Crystal, Symmetry, System, observed, Functional, Remark, Result
YBiSbInO₆, "R3, no. 146", at 2 GPa, -, HSE06 hybrid DFT, -, average volume per atom 15.7 Å^3/atom
KRbNaBiF6, F-43m, on the lattice of KRbNaInF6, -, DFT (PBEsol), -, softest optical mode frequency at q = 0 (negative if unstable) -114.0 cm-1
Mo₂PtRh intermetallic, "I4/mmm, no. 139", -, -, DFT (PBEsol), -, elastic Debye temperature θD 471.0 K
CdAg₅ intermetallic, "P4/mmm, no. 123", -, -, HSE06 hybrid DFT, doubtful: it includes the strain energy of another functional's geometry, ΔHf -0.02 eV atom⁻¹
trigonal silver dicyanamide (AgC₂N₃), -, +3% uniaxial strain along [1-100], -, DFT (PBEsol), -, calculated band gap Eg 2.98 eV
GaAl2BN4, Pm, -, -, optPBE-vdW, -, average volume per atom 9.7 Å^3/atom
lutetium yttrium tantalum oxide (LuYTa₂O₈), "P2, no. 3", -, -, MACE-MPA-0+D3(BJ) (machine-learned potential), -, average volume per atom 12.1 Å^3/atom
YPd₂Sn intermetallic, "Fm3̄m, no. 225", -, -, AM05, -, electronic DOS in a window of about ±0.2 eV centered on the Fermi energy 0.512 states/eV per atom; average electron speed at the Fermi level 5.109 10⁵ m/s
beryllium silver tin sulfide (BeAg₂SnS₄), "I4̄2m, no. 121", -, -, DFT (PBEsol), -, softest optical mode frequency at q = 0 (negative if unstable) 50.40 cm-1; basal-plane (⊥ c) lattice thermal conductivity at T = 300 K 1.450 W/mK
beryllium zinc sulfide (BeZn₃S₄), "P4̄3m, no. 215", -, -, TASK, -, conduction-band effective mass 0.58 m_e
yttrium scandium oxide (Y₃ScO), "Pm3̄m, no. 221", -, -, r2SCAN meta-GGA, -, average volume per atom 23.2 Å^3/atom
β-vanadia, -, +2.4% uniaxial strain along [100], "unstrained V2O5 (P21/m): highest zone-centre phonon = 1017 cm⁻¹ (powder, Raman spectroscopy)", PET-MAD-S 1.6+D3(BJ) (machine-learned potential), without LO-TO splitting, highest phonon wavenumber at q = 0 (without LO–TO splitting) 1060 cm-1
GeSi₃, "Cc, no. 9", +1.5% uniaxial strain along [100], -, GFN1-xTB (tight binding), -, average volume per atom 20.9 Å^3/atom
tetradymite (Bi2Te2S), R-3m, -, -, DFT-LDA, without LO-TO splitting, highest phonon wavenumber at q = 0 (without LO–TO splitting) 198 cm-1
Sr3Si5, P-62m, -, -, DFT-LDA, -, average volume per atom 23.9 Å^3/atom
sodium lanthanum telluride (NaLaTe₂), "R3̄m, no. 166", -, -, r2SCAN meta-GGA, without LO-TO splitting, highest phonon wavenumber at q = 0 (without LO–TO splitting) 156 cm-1
Al3Co4Si4, I-43m, -, -, DFT (PBEsol), without LO-TO splitting, highest phonon wavenumber at q = 0 (without LO–TO splitting) 582 cm-1
AlInSb2, P-4m2, -, -, DFT-LDA, -, mixing energy relative to InSb and AlSb in the F4̄3m structure 7.141 meV atom⁻¹
Hf3C2N, I4/mmm, -, -, HSE06 hybrid DFT, -, electronic DOS in a window of about ±0.2 eV centered on the Fermi energy 0.147 states/eV per atom
Ag₂CuAl₃ intermetallic, "Cmmm, no. 65", -, -, HSE12s, -, calculated band gap Eg 0.00 eV
LiScAgGa, I-4m2, -, -, MACE-MPA-0 (machine-learned potential), -, average volume per atom 16.8 Å^3/atom
Ga₄Al₂N₄SbP, "Cm, no. 8", -, -, SOGGA, -, calculated band gap Eg 0.00 eV
Mg₄PdAg₂ intermetallic, "R3̄m, no. 166", -, -, SevenNet-0 (machine-learned potential), -, ΔHf -0.31 eV atom⁻¹
FeGa2Te4, P-42m, -, -, PBEsol+SOC, not the ground state, magnetization M 0.56 μB/atom